titanium tungsten silicide (TiWSi) (space group Pnma, No. 62), V_{Ti}^×, 24-atom cell, from the pure elements | r2SCAN+SOC | formation energy: 3.76 eV
Au-Cu compound Au7Cu2 (space group P-62m, No. 189), (10-10)-oriented surface, 20.0 Å film | r2SCAN meta-GGA | surface energy per unit area: 1.12 J m-2
Pd8CuIn2, (100) film, about 13 Å thick (on the ordered crystal's own axes), with Ga for the outermost In | HSE03 (remark: doubtful: this k-mesh is coarse for a metal) | work function Φ: 4.68 eV
Ru-Pt compound Ru3Pt (space group P6_3/mmc, No. 194), Pd_{Ru}, 1 in 18 | HSEsol | density of states N(E) averaged over approximately EF ± 0.4 eV: 0.794 states/eV per atom
Y2CI2 (space group R-3m, No. 166) | r2SCAN+D3(BJ) | hole conductivity effective mass (directional harmonic mean): 0.479 m0
Ti2MoBi (space group P4/mmm), neutral Ti-on-Mo antisite, 32-atom cell, from the pure elements | optB86b-vdW (remark: doubtful: it includes the strain energy of another functional's geometry) | formation energy: -0.25 eV
copper(II) orthovanadate (Cu3V2O8) (space group P2_1/c, No. 14), F_{O} (site 1 of 4), 1 in 16 | DFT (PBEsol) (remark: not the ground state; doubtful: two programs disagree under PBEsol) | spin polarization around the Fermi energy: -43.06 % | total spin magnetic moment of the cell: 4.928 μB
Ni3Si (space group I4/mmm) | r2SCAN meta-GGA | density of states N(E) averaged over approximately EF ± 0.2 eV: 1.018 states/eV per atom
MoReS4 (space group Cm), sheet, 2 layers | HSE03 | calculated VBM–CBM gap: 0.69 eV
MgMnGe (space group P4/nmm), (100) surface, 3.8 Å film | r2SCAN meta-GGA | work function Φ: 3.97 eV
mercury iridium chloride (HgIrCl6) (space group C2, No. 5), freestanding sheet, 2 layers | r2SCAN+D3(BJ) | cleaving energy: 0.22 J m-2
MgZrNb2O8 (space group C2), neutral Mg-on-Nb antisite (site 1 of 2), 24-atom cell | r2SCAN+rVV10 | total spin magnetic moment of the cell: 3 μB | largest on-site spin moment: 0.707 μB
SrCaAuAg, (110) film, about 8 Å thick | DFT (PBEsol) | work function Φ: 2.77 eV
Ti-Fe-Pd compound Ti3Fe2Pd, thin film exposing the (110) face, about 8 Å thick (on the ordered crystal's own axes), with Co for the outermost Fe | HSE06 hybrid DFT | calculated VBM–CBM gap: 0.00 eV
Pd-Au-Zn compound Pd2AuZn6 (space group P-62m, No. 189), (10-10)-oriented surface, 19.1 Å film | TM | density of states N(E) averaged over approximately EF ± 0.2 eV: 0.343 states/eV per atom
Cr-Pd-Pt compound Cr2Pd5Pt (space group I4/mmm, No. 139) | r2SCAN-L (remark: not the ground state) | density of states N(E) averaged over approximately EF ± 0.4 eV: 1.212 states/eV per atom | spin polarization around the Fermi energy: 43.70 % | largest on-site spin moment: 2.998 μB
magnesium cadmium zinc sulfide (MgCdZnS3) (space group P6_3mc, No. 186) | DFT-LDA | conduction-band effective mass: 0.16 m0
Au-In-Bi compound AuInBi (space group C2/m, No. 12), As_{Bi}, 1 in 8 | DFT (PBEsol) | substitutional energy: 0.48 eV
YNpSb2 (space group P4/mmm) | PET-OMat-S (machine-learned potential) | lowest zone-center optical phonon frequency (negative if imaginary): 53.94 cm⁻¹
BiSb3SeTe5 (space group Cm, No. 8), freestanding sheet, 2 layers | HSE06@PBE (remark: doubtful) | valence band maximum below the vacuum level: 4.83 eV
trirutile-type nickel tantalate | DD-r2SCANH | calculated maximum bandgap in the neighbourhood of the Fermi energy: 4.534 eV | calculated occupied-unoccupied gap: 4.534 eV | largest on-site spin moment: 1.759 μB [experiment: ordered moment = 1.6 μB (for Ni, 1.5 K, neutron powder diffraction)]
Mg-Nb-Ru-Al compound MgNbRuAl (space group F-43m, No. 216), (1 1 0)-oriented surface, 17.7 Å film | r2SCAN meta-GGA | work function Φ: 4.21 eV
indium aluminum sulfide (InAlS2) (space group Ima2, No. 46), Ge_{Al}, 1 in 8 | PET-OMat-S (machine-learned potential) | substitutional energy: 2.73 eV
potassium technetium oxide (KTcO3) (space group P2_1/m, No. 11) | DFT (PBEsol) | lattice parameter a: 5.961 Å | lattice parameter b: 5.396 Å | lattice parameter c: 7.036 Å | volumetric mass density: 2.933 g/cc | ⟨dNN⟩: 1.984 Å | angle β between the conventional lattice vectors a and c: 112.2 degrees
BaPt2Ga2 (space group I4/mmm), neutral Ba interstitial, 25-atom cell | rev-vdW-DF2 | density of states N(E) averaged over approximately EF ± 0.4 eV: 0.443 states/eV per atom
Nb10Si6C (space group P-31m, No. 162), V_{Si}^×, 34-atom cell | r2SCAN meta-GGA | density of states N(E) averaged over approximately EF ± 0.4 eV: 0.463 states/eV per atom
scandium copper oxide (ScCu6O8) (space group Fm-3m, No. 225), Sc_{i}^×, 30-atom cell | mBEEF | density of states N(E) averaged over approximately EF ± 0.4 eV: 0.426 states/eV per atom
(11-20) Sr3NBi surface (space group P6_3/mmc, No. 194), 7.2 Å film | r2SCAN meta-GGA | surface energy per unit area: 0.69 J m-2
germanium disulphide (GeS2) (space group P4_2/nmc, No. 137) | rev-vdW-DF2 (remark: doubtful) | extinction coefficient at 589 nm: 0.195 | extinction coefficient at 193 nm: 1.884
SnTi2S4Te2 (space group Cm, No. 8) | HSE06+D3(BJ) | ΔEf: -0.95 eV/atom
Cs4SSe (space group R-3m), O substituting for S, 1 in 4 | r2SCAN meta-GGA | lattice parameter a: 5.857 Å | lattice parameter c: 27.95 Å | average nearest-neighbor distance at the 8-coordinate dopant site: 3.410 Å | relative change in mean atomic volume: -3.060 %
Mn-W-Ir compound MnWIr6 (space group P-6m2, No. 187) | HSE06 hybrid DFT (remark: not the ground state) | compression modulus: 341 GPa